DFT results

Compound & Symmetry & Case & Functional & Result & experiment \\
\hline
GeSb2Se2Te2 & R3m & - & rev-vdW-DF2 & electron effective mass m* 0.14 m_0 & - \\
PdF$_{4}$ (palladium(IV) fluoride) & I4$_{1}$md, no. 109 & (100) surface plane, 9.9 Å thick layer & GGA-PBEsol & WF 8.7 eV & - \\
ordered Hg$_{0.5}$Mg$_{0.5}$S & - & (110)-oriented film, approximately 11 Å thick, {100} in cubic notation & GGA-PBEsol & cell length a 5.353 angstrom; cell length b 5.356 angstrom; ⟨d$_{NN}$⟩ 2.614 angstrom; distance between the outermost atomic planes 8.428 angstrom & - \\
wurtzite GaN & P63mc & (10-10) surface, 8.4 Å film & r²SCAN+rVV10 & electron affinity χ 4.1 eV & electron affinity = 4.06 eV ((10-10) face, scanning tunnelling spectroscopy in vacuum) \\